We ran LDA on a 2D sheet of HfTe2 (hafnium ditelluride) (remark: doubtful: it includes the strain energy of another functional's geometry) and found that its enthalpy of formation is -0.73 eV atom⁻¹. When CdHgS2 (Pmn21) is calculated with GGA-PBE, the hole conductivity effective mass (directional harmonic mean) is 0.151 m₀. When HfTiSi2 (Pmc2_1) (superlattice, 3/3 stacking) is calculated with r²SCAN, the ρ is 7.379 g/cm^3, the average nearest-neighbor distance is 2.517 Å, the lattice parameter along the a axis is 11.08 Å, the b-axis length is 5.125 Å, the lattice constant c is 6.715 Å and the average nearest-neighbor distance around Ti (CN = 7) is 2.666 Å. When WSiGe (Cmmm) (superlattice, 1/1 stacking) is calculated with PET-MAD-S 1.6 (machine-learned potential), the V/N is 14.2 Å³/atom. When Sc4AlInN6 (Pmmm) (1 + 1 superlattice) is calculated with GGA-PBE, the ρ is 4.948 g/cm^3, the average nearest-neighbor distance is 2.210 Å, the lattice parameter along the a axis is 3.170 Å, the b-axis length is 4.527 Å, the lattice constant c is 9.486 Å and the average nearest-neighbor distance around In (CN = 6) is 2.299 Å. When Pb5SnSe6 (C2/m) is calculated with PET-OMat-S (machine-learned potential), the enthalpy of formation is -0.54 eV atom⁻¹. When a 2D sheet of Sb2SSeTe (bilayer, parallel stacking, Te over Se) is calculated with PBE+D3 (remark: doubtful), the conduction band minimum below the vacuum level is 5.52 eV. We ran GGA-PBEsol on CoNiSi4 (P4/mmm) and found that its enthalpy of formation is -0.55 eV atom⁻¹. Experiment gives Ga2PAs (alloy, F-43m) a band gap of 2.0 eV (300 K). We ran GW (G₀W₀@PBE) on CuAu-ordered Ga2PAs (P-4m2) and found that its calculated bandgap is 1.71 eV. We ran rev-vdW-DF2 on a 2D sheet of Cr2Se2Te (untwisted bilayer, Te over deeper-lying Se) and found that its calculated bandgap is 0.00 eV. When CsKSn2P2 (P3m1) (superlattice, 1/1 stacking) is calculated with LAK, the V/N is 32.9 Å³/atom. When Hf3Ta3Ti2 (Pmmm) (superlattice, 1/1 stacking) is calculated with GGA-PBE, the electronic DOS in a window of about ±0.4 eV centered on the Fermi energy is 1.709 states/eV per atom, the spin polarization near EF is 2.20 % and the max. atomic spin moment ms is 0.570 μ_B.